Formula; Space group; Functional; Remark; Result; experiment
Mn(BF4)F; P4/n; r²SCAN+U+rVV10; -; "maximum local magnetic moment 4.12 Bohr magnetons; saturation magnetization 0.00 T; energy of the lowest non-ferromagnetic order relative to the ferromagnetic state -11 meV per magnetic atom"; -
ScTc2Si; Fm-3m; r2SCAN; -; "maximum local magnetic moment 0.66 Bohr magnetons; saturation magnetization 0.35 T; magnitude of the spin polarization at the Fermi level 8 %; energy of the lowest non-ferromagnetic order relative to the ferromagnetic state 13 meV per magnetic atom"; -
kagome-staircase cobalt orthovanadate; -; r²SCAN+U+rVV10; -; "maximum local magnetic moment 2.58 Bohr magnetons; saturation magnetization 0.74 T; energy of the lowest non-ferromagnetic order relative to the ferromagnetic state 2 meV per magnetic atom"; -
La2HgMnO6; P2_1/c; PBE; -; "maximum local magnetic moment 2.42 Bohr magnetons; saturation magnetization 0.00 T; energy of the lowest non-ferromagnetic order relative to the ferromagnetic state -1 meV per magnetic atom"; -
U2Rh3Si; R-3m; PBE; -; "maximum local magnetic moment 1.33 Bohr magnetons; saturation magnetization 0.37 T; magnitude of the spin polarization at the Fermi level 33 %; energy of the lowest non-ferromagnetic order relative to the ferromagnetic state 16 meV per magnetic atom"; -
NpMn2Ge2; I4/mmm; r2SCAN; -; "maximum local magnetic moment 3.83 Bohr magnetons; saturation magnetization 0.00 T; magnitude of the spin polarization at the Fermi level 0.0 %; energy of the lowest non-ferromagnetic order relative to the ferromagnetic state -102 meV per magnetic atom"; -
Mn3W2Cl12; C2/m; r²SCAN+U+rVV10; the magnetic order is undecided; "maximum local magnetic moment 4.49 Bohr magnetons; saturation magnetization 0.41 T; energy of the lowest non-ferromagnetic order relative to the ferromagnetic state -125.2 meV per magnetic atom"; -
Rb2BeCo2Se4; P4_2/nnm; r2SCAN; -; "maximum local magnetic moment 2.26 Bohr magnetons; saturation magnetization 0.00 T; energy of the lowest non-ferromagnetic order relative to the ferromagnetic state -120 meV per magnetic atom"; -
NbMn2Si2; I4/mmm; r2SCAN; the magnetic order is undecided; "maximum local magnetic moment 2.40 Bohr magnetons; saturation magnetization 0.81 T; magnitude of the spin polarization at the Fermi level 24 %; energy of the lowest non-ferromagnetic order relative to the ferromagnetic state 1.5 meV per magnetic atom"; -
MnScZrF9; P3m1; PBEsol; -; "maximum local magnetic moment 4.10 Bohr magnetons; saturation magnetization 0.00 T; energy of the lowest non-ferromagnetic order relative to the ferromagnetic state -1 meV per magnetic atom"; -
NiSO4·H2O; C2/c; r²SCAN+U; -; "maximum local magnetic moment 1.73 Bohr magnetons; saturation magnetization 0.00 T; energy of the lowest non-ferromagnetic order relative to the ferromagnetic state -3 meV per magnetic atom"; -
Tl2CuBeCl6; P21/m; r²SCAN+rVV10; -; "maximum local magnetic moment 0.57 Bohr magnetons; saturation magnetization 0.00 T; energy of the lowest non-ferromagnetic order relative to the ferromagnetic state -10 meV per magnetic atom"; -
Bh CoPt; P-6m2; r2SCAN; -; "maximum local magnetic moment 2.15 Bohr magnetons; saturation magnetization 1.03 T; magnitude of the spin polarization at the Fermi level 64 %; energy of the lowest non-ferromagnetic order relative to the ferromagnetic state 137 meV per magnetic atom"; "CoPt (CuAuI type, P4/mmm): ordered moment = 1.6 μB (for Co, ordered); CoPt (L1_0, P4/mmm): saturation magnetisation = 1.02 T"
Cs2AgCeBr6; Fm-3m; r2SCAN; -; "maximum local magnetic moment 1.01 Bohr magnetons; saturation magnetization 0.03 T; energy of the lowest non-ferromagnetic order relative to the ferromagnetic state 0.0 meV per magnetic atom"; -
Sr2FeRuO6; Fm-3m; r²SCAN+U; -; "maximum local magnetic moment 3.95 Bohr magnetons; saturation magnetization 0.00 T; energy of the lowest non-ferromagnetic order relative to the ferromagnetic state -50.5 meV per magnetic atom"; -
NiFe(CN2)2; P-6m2; r²SCAN+rVV10; -; "maximum local magnetic moment 3.33 Bohr magnetons; saturation magnetization 0.00 T; energy of the lowest non-ferromagnetic order relative to the ferromagnetic state -131 meV per magnetic atom"; -
europium(II) chloride; P-62m; r²SCAN+rVV10; -; "maximum local magnetic moment 6.88 Bohr magnetons; saturation magnetization 1.12 T; energy of the lowest non-ferromagnetic order relative to the ferromagnetic state 2 meV per magnetic atom"; -
cerium phosphide; Fm-3m; PBE; -; "maximum local magnetic moment 0.53 Bohr magnetons; saturation magnetization 0.14 T; magnitude of the spin polarization at the Fermi level 64 %; energy of the lowest non-ferromagnetic order relative to the ferromagnetic state 14 meV per magnetic atom"; ordered moment = 0.81 μB (for Ce)
CrCl2; Pnnm; r²SCAN+U+rVV10; -; "maximum local magnetic moment 3.43 Bohr magnetons; saturation magnetization 0.00 T; energy of the lowest non-ferromagnetic order relative to the ferromagnetic state -5 meV per magnetic atom"; ordered moment = 3.86 μB (distorted rutile, for Cr)
Na3Mn2Sb3O12; P2; r²SCAN+U; the magnetic order is undecided; "maximum local magnetic moment 4.18 Bohr magnetons; saturation magnetization 0.09 T; energy of the lowest non-ferromagnetic order relative to the ferromagnetic state -4 meV per magnetic atom"; -
KNaCrCl4; P2_1; r²SCAN+rVV10; -; "maximum local magnetic moment 3.41 Bohr magnetons; saturation magnetization 0.00 T; energy of the lowest non-ferromagnetic order relative to the ferromagnetic state -3 meV per magnetic atom"; -
Na6Mn2Cl11; P-1; r²SCAN+U; -; "maximum local magnetic moment 4.18 Bohr magnetons; saturation magnetization 0.00 T; magnitude of the spin polarization at the Fermi level 0.0 %; energy of the lowest non-ferromagnetic order relative to the ferromagnetic state -8 meV per magnetic atom"; -
SrCo2H6; P4/mmm; r2SCAN; -; "maximum local magnetic moment 0.90 Bohr magnetons; saturation magnetization 0.28 T; magnitude of the spin polarization at the Fermi level 100 %; energy of the lowest non-ferromagnetic order relative to the ferromagnetic state 28 meV per magnetic atom"; -
RbCrCl3; C2/c; r2SCAN; -; "maximum local magnetic moment 3.38 Bohr magnetons; saturation magnetization 0.00 T; energy of the lowest non-ferromagnetic order relative to the ferromagnetic state -44 meV per magnetic atom"; -
MnNi; Pnma; r2SCAN; -; "maximum local magnetic moment 3.58 Bohr magnetons; saturation magnetization 0.00 T; magnitude of the spin polarization at the Fermi level 0.0 %; energy of the lowest non-ferromagnetic order relative to the ferromagnetic state -174.4 meV per magnetic atom"; -
Cs2KPdF6; I4/mmm; r2SCAN; -; "maximum local magnetic moment 0.61 Bohr magnetons; saturation magnetization 0.00 T; energy of the lowest non-ferromagnetic order relative to the ferromagnetic state -1 meV per magnetic atom"; -
MnV2O5; C2/c; r²SCAN+U; -; "maximum local magnetic moment 4.16 Bohr magnetons; saturation magnetization 0.00 T; energy of the lowest non-ferromagnetic order relative to the ferromagnetic state -33.6 meV per magnetic atom"; -
MnTeO4; P2_1/c; PBE+U; -; "maximum local magnetic moment 4.21 Bohr magnetons; saturation magnetization 0.00 T; energy of the lowest non-ferromagnetic order relative to the ferromagnetic state -11 meV per magnetic atom"; -
CrMo2Cl9; P1; r2SCAN; -; "maximum local magnetic moment 2.77 Bohr magnetons; saturation magnetization 0.00 T; energy of the lowest non-ferromagnetic order relative to the ferromagnetic state -82 meV per magnetic atom"; -
La4Ni3O9; Immm; r2SCAN; -; "maximum local magnetic moment 1.42 Bohr magnetons; saturation magnetization 0.00 T; energy of the lowest non-ferromagnetic order relative to the ferromagnetic state -51 meV per magnetic atom"; -
Gd2O; R-3m; r2SCAN; -; "maximum local magnetic moment 7.17 Bohr magnetons; saturation magnetization 0.00 T; energy of the lowest non-ferromagnetic order relative to the ferromagnetic state -144.1 meV per magnetic atom"; -
Na2WTcO6; P-1; r²SCAN+U; -; "maximum local magnetic moment 1.49 Bohr magnetons; saturation magnetization 0.00 T; energy of the lowest non-ferromagnetic order relative to the ferromagnetic state -157 meV per magnetic atom"; -